We ran DFT-r2SCAN on Y3C2Br [P-3m1, #164] (+1.5% biaxial strain in the (0001) plane, other dimensions held) and found that its computed Eg^dir is 0.493 eV. When β-NaS (+1% biaxial strain in the (0001) plane) is calculated with GW (G₀W₀@PBEsol), the computed Eg^dir is 2.865 eV. When WSO6 [P4mm, #99] is calculated with HSE06@PBE, the computed Eg^dir is 3.239 eV. We ran DFT-r2SCAN on 24R-ZnS [R3m, #160] (+3% biaxial strain in the (11-20) plane) and found that its computed Eg^dir is 2.211 eV. Experiment gives unstrained ZnS (zinc blende, F-43m) a band gap of 3.68 eV (direct, bulk). When Mg3Zn2O5 [R-3m] (-2% uniaxial strain along [1-100]) is calculated with DFT (LDA), the computed Eg^dir is 2.513 eV. We ran GW (G₀W₀@PBE) on MgScSe2I [P2/m, #10] (on the lattice of MgAlSe2I) and found that its computed Eg^dir is 2.305 eV. When MgCdZn2O4 [Amm2, #38] is calculated with HSE06@PBE, the computed Eg^dir is 2.276 eV. When ZrHfO4 [I-4m2] is calculated with DFT-HSE06, the computed Eg^dir is 5.905 eV. We ran DFT-PBEsol on LaNbO4 [P-4m2, #115] and found that its computed Eg^dir is 2.036 eV. In experiments on LaNbO4 (C2/c), the optical gap is 4.35 eV (from a fit that allows for excitons, at an unstated temperature, by diffuse reflectance, on a powder). When CuGaSe2 [P63/mmc, #194] is calculated with DFT-PBEsol (remark: doubtful: the gap is so narrow that the bands may be crossed or inverted), the computed Eg^dir is 0.201 eV. Measurements on CuGaSe2 (chalcopyrite, I-42d) find a band gap of 1.63 eV (298 K, one of two listed values). We ran DFT-r2SCAN on In5ScN6 [R3, #146] (on the lattice of In5AlN6) and found that its computed Eg^dir is 1.123 eV. When Al2SeS [P3m1, #156] is calculated with HSE06@PBE, the computed Eg^dir is 3.167 eV. When γ-AgI (started as I-4m2) is calculated with HSE06@PBE, the computed Eg^dir is 2.406 eV. When it is measured, the band gap is 2.8 eV (zincblende). When LiAsF6 [R-3, #148] (+0.8% biaxial strain in the (0001) plane) is calculated with DFT-r2SCAN, the computed Eg^dir is 6.547 eV. When WO3 [Pm-3m, #221] (+0.5% biaxial strain in the (001) plane) is calculated with DFT-PBEsol, the computed Eg^dir is 1.557 eV. Experiment gives unstrained WO3 (P21/c) a smallest direct gap of 3.5 eV (direct optical gap, photoelectrochemical). When NbOCl3 [P42/mnm, #136] (at 1.5 GPa) is calculated with r2SCAN+D3(BJ), the computed Eg^dir is 2.815 eV.